First-principles data

Crystal	Space group	Case	measured	Functional	Result
ZrRuRhZn	Pmmm, no. 47	-	-	DFT-HSE06	ΔHf -0.73 eV per atom
BaSeBr	Immm, no. 71	under uniaxial strain of -1.5% in the [010] direction	-	DFT-PBEsol	strain energy per atom 0.479 meV/atom; uniaxial normal stress (compression negative) -0.292 GPa
Cd₄ZnSeTe₄	I-4m2, no. 119	-0.75% biaxial strain parallel to (001)	-	DFT-PBEsol	strain energy per atom 0.509 meV/atom; average of the two in-plane principal stresses (tension taken as positive) -0.346 GPa
CoAsS	P2₁3, no. 198	-	CoAsS (Pca21): volume 14.51 Å³/atom (diffraction)	PET-MAD-S 1.6 (machine-learned potential)	cell volume per atom 14.4 Å^3/atom